crystal; space group; system; theory; remark; result; measured
KHg2InSe4; I222; -; hybrid DFT (HSE06); -; calculated E_g^dir 2.388 eV; -
orthorhombic CaFr2Te2; Ibam; -; DFT (r2SCAN); -; "lowest optical phonon frequency at Γ (imaginary shown as negative) 26.01 cm⁻¹; one-third of the trace of the high-frequency dielectric tensor 3.780; static refractive index n(0) averaged over directions 1.944"; -
delafossite CuGaO2; R-3m; -; HISS; -; calculated band gap 3.38 eV; band gap 2.55 eV (powder, optical absorption)
Au4ZnGe2; P4/mmm; on the lattice of Rh4ZnGe2; HSE03+SOC; -; calculated band gap 0.00 eV; -
hexagonal SrLiSb; P-6m2; -; CAM-B3LYP; -; calculated E_g^dir 4.173 eV; -
tetragonal Ir2LaB2C; I4/mmm; -; r²SCAN+rVV10; -; DOS within ~0.2 eV of E_F 0.382 states/eV per atom; -
cubic TlPtTiLi; F-43m; -; DFT (r2SCAN); -; "density 11.58 g/cc; mean nearest-neighbour distance 2.766 Å; length of lattice vector a 6.387 Å; average of the 8 shortest interatomic distances from the Tl site 2.766 Å"; -
tetragonal GaMnGe; P4/nmm; -2.4% biaxial strain in the (100) plane; HISS; doubtful; "E(ε) − E(0) 10.77 meV atom⁻¹; mean in-plane stress (negative in compression) -3.488 GPa"; -
PtCoO2; R-3m; -1.5% biaxial strain in the (10-10) plane; DFT-PBEsol; -; "E(ε) − E(0) 8.119 meV atom⁻¹; mean in-plane stress (negative in compression) -8.905 GPa"; -
trigonal MoVN2; P312; -; optB88-vdW; -; DOS within ~0.4 eV of E_F 0.492 states/eV per atom; -
monoclinic In2B2AsBi3; C2; -; DFT (LDA); -; calculated band gap 0.00 eV; -
cubic SnPtScLi; F-43m; -; TPSS; -; E_form -0.92 eV atom⁻¹; -
MgRuO4; Pnc2; +1.6% biaxial strain in the (001) plane, other dimensions held; DFT (r2SCAN); -; "DOS within ~0.4 eV of E_F 0.644 states/eV per atom; E(ε) − E(0) 5.617 meV atom⁻¹; mean in-plane stress (negative in compression) 5.153 GPa"; -
WMoS4; P-6m2; -2% uniaxial strain along [11-20]; HSE06+D3(BJ); -; calculated E_g^dir 2.031 eV; unstrained WMoS4 (alloy, P63/mmc): smallest direct gap 1.85 eV (photoluminescence)
chalcopyrite AlAgS2; -; -; DFT (LDA); -; calculated band gap 1.80 eV; band gap 3.13 eV (single crystal, room-temperature gap)
orthorhombic InAu4Lu; Cmmm; -; DFT-PBEsol; -; mean atomic volume 18.7 Å^3/atom; -
monoclinic AuAgSr2O4; C2/m; -0.5% biaxial strain in the (100) plane; DFT-PBEsol; -; mean atomic volume 15.2 Å^3/atom; -
monoclinic ordered Ga0.25Al0.75P0.75Sb0.25; Cm; at 4 GPa; hybrid DFT (HSE06); -; calculated E_g^dir 1.129 eV; -
cubic InCuY2; Fm-3m; -; HISS; -; "DOS within ~0.2 eV of E_F 0.479 states/eV per atom; Fermi-surface average of v_F 3.903 10⁵ m/s; modulus of rigidity (Hill average) 39.43 GPa; Hill Young's modulus E_H 98.80 GPa; single-crystal elastic constant C11 107.6 GPa; single-crystal elastic constant C12 46.20 GPa"; -
trigonal RuW2Nb2C5; P3m1; -; PET-OMat-S (machine-learned potential); -; lowest optical phonon frequency at Γ (imaginary shown as negative) 77.68 cm⁻¹; -
rhombohedral Mo2Ta2Nb3; R-3m; -; WC; -; calculated band gap 0.00 eV; -
orthorhombic ordered YRu2GeAs0.5P0.5; Amm2; -; DFT-PBEsol; doubtful: it relaxed to a cell whose proportions differ from the given one's by over 8%; mean atomic volume 16.7 Å^3/atom; -
orthorhombic Ca3SiO; Imma; -3.6% uniaxial strain along [010]; BEEF-vdW; without LO-TO splitting; highest phonon wavenumber at q = 0 (without LO–TO splitting) 432 cm⁻¹; -
tetragonal Ti2BiNaO6; P4mm; -; DFT (r2SCAN); doubtful: two programs disagree under PBEsol; low-frequency dielectric constant 28.7; Bi0.5Na0.5TiO3 (alloy, perovskite, rhombohedral, R3c): static permittivity 705 (ceramic, 298 K, at 100 kHz, 95% dense, LCR meter)